Calculated properties

Crystal; Space group; Case; lab value; Functional; Remark; Result
TiSiC₂; P3m1; -; -; DFT-LDA; -; formation energy from the elements -0.11 eV atom⁻¹
Mg3HgSeTe3; R3m; -; -; DFT (PBEsol); -; formation energy from the elements -0.70 eV atom⁻¹
BiSbS₃; -; isolated sheet; -; HSE06@PBE; doubtful; CBM depth below vacuum 5.04 eV
Na4Cd2CS2; P4/mmm; -; -; DFT (PBEsol); doubtful: it includes the strain energy of another functional's geometry; formation energy from the elements -0.04 eV atom⁻¹
ordered Mo₀.₅W₀.₅Te₂; P6̄m2; -; -; HSE06 hybrid DFT; -; calculated bandgap energy 1.13 eV
ordered MoSe₀.₇₅S₁.₂₅; Cm; -3.6% biaxial strain in the (100) plane; -; r²SCAN+D3(BJ); -; "hole eff. mass (directional harmonic avg.) 1.079 m_e; strain energy 44.14 meV/atom; average in-plane normal stress (+ tensile, − compressive) -10.81 GPa"
olivine MnLiPO₄; -; -1.5% uniaxial strain along [001]; unstrained MnLiPO4 (Pnma): volume 10.81 Å³/atom (diffraction); DFT (PBEsol); not the ground state; atomic volume 10.6 Å³ per atom
Sb₂Se₂Te; R3̄m; -; -; r²SCAN+D3(BJ); -; calculated lowest direct band-gap energy E_dir 0.588 eV
GaNi₂Ge₃; C222₁; -; -; DFT (PBE); -; "a 5.747 Å; b-axis length 10.95 Å; lattice constant c 5.733 Å"
FeBr₂; -; isolated sheet, +3% biaxial strain in its plane; -; DFT (PBEsol); -; "electronic DOS in a window of about ±0.2 eV centered on the Fermi energy 0.990 states/eV per atom; near-E_F spin polarization -100 %; largest on-site spin moment 3.466 μB; strain energy 9.942 meV/atom; mean normal membrane stress (tension positive) 1.350 N/m"
LiSbTe₂; Fd3̄m; -; -; DFT (PBEsol); -; "ρ_calc 5.828 g/cc; mean distance to the closest neighbouring atom 2.993 Å; a 12.05 Å"
delta-SnAu; -; -1% uniaxial strain along [11-20]; -; PET-MAD-S 1.6 (machine-learned potential); without LO-TO splitting; ω_max(Γ) 159 cm^-1
SbNbSe₄; -; isolated sheet; -; DFT (PBE); -; work function 5.31 eV
ReSSe; P1̄; +1% biaxial strain in the (001) plane; unstrained ReSSe (alloy, P-1): optical gap 1.39 eV (exciton peak in optical absorption); HSE06@PBE; -; calculated bandgap energy 1.53 eV
HgNaP; P6₃mc; -; -; BLYP; -; frequency of the lowest Γ-point optical mode (negative values denote imaginary frequencies) 18.32 cm^-1
C₃Si; P4̄m2; -2% biaxial strain in the (001) plane; -; DFT (PBEsol); -; ε(0) 9.0